crystal	symmetry	system	lab value	functional	remark	result
BN	F-43m, No. 216	uniaxial ε_[111] = +3.6%, ε⊥ = 0	-	DFT-r2SCAN	-	mean NN distance 1.569 angstrom; shortest bond length from N to its first coordination sphere 1.569 angstrom; largest N–ligand distance in the first coordination shell 1.626 angstrom
phenacite-type Ge3N4	-	-	-	DFT-r2SCAN	-	lowest Γ-point phonon frequency excluding acoustic modes (imaginary reported as negative) 112.3 cm^-1
AgAlZr2	Pmm2, No. 25	-	-	TM	-	D(E) averaged from about 0.2 eV below to about 0.2 eV above EF 0.734 states/eV per atom; Fermi-surface average of vF 3.044 10⁵ m/s
Ga3AlN4	P3m1	-2.4% biaxial strain in the (0001) plane	Al0.25Ga0.75N (alloy, amorphous): electron mobility 63.1 cm²/(V s) (film, 4.6e+10 carriers per cm³, Hall mobility, undoped, pulsed laser deposited)	PBEsol on HSE06 bands+SOC	-	mean mobility of electrons over crystal directions at room temperature 1181 cm2/V·s; mean electron mobility in the plane of strain at room temperature 1138 cm2/V·s; 300 K electron mobility, perpendicular to the plane of strain 1265 cm2/V·s; μp at room temperature (isotropic average) 46.73 cm2/V·s; mean mobility of holes parallel to the strained plane at room temperature 65.03 cm2/V·s; μp normal to the strained plane at room temperature 10.14 cm2/V·s
CdLa2SiO6	R-3	on the lattice of MgLa2SiO6	-	SCAN0	-	computed VBM–CBM gap 7.3 eV
O6Sc2TiZn	R-3, No. 148	-	-	DFT-PBEsol	-	elastic stiffness constant C13 82.56 GPa; elastic stiffness constant C33 223.5 GPa; elastic stiffness constant C44 61.62 GPa; Voigt-Reuss-Hill Poisson ratio ν_VRH 0.311; polycrystalline P-wave velocity 7.363 km/s; vt (polycrystal) 3.853 km/s
GeMn3	I4/mmm, No. 139	-0.5% (100) biaxial strain	-	DFT-r2SCAN	not the ground state	average volume per atom 13 Å^3/atom
BaO10Si2Sr5	Fmm2, No. 42	-2.4% (001) biaxial strain	-	PET-OMAD-S (machine-learned potential)	-	average volume per atom 14 Å^3/atom
IrTa2W	Fm-3m, No. 225	-	-	mBEEF	-	D(E) averaged from about 0.2 eV below to about 0.2 eV above EF 0.651 states/eV per atom; Fermi-surface average of vF 4.893 10⁵ m/s
InS	Pnnm, No. 58	-	volume 23.29 Å³/atom (diffraction)	DFT-r2SCAN	-	average volume per atom 25 Å^3/atom
rock-salt NaCl	Fm-3m	-	band gap 8.5 eV (NaCl type)	WC	-	computed direct gap Eg,dir 5.047 eV
Ge3Pt2Ti	Pm, No. 6	-	-	r2SCAN+SOC	doubtful: it includes the strain energy of another functional's geometry	E_form -0.4 eV/atom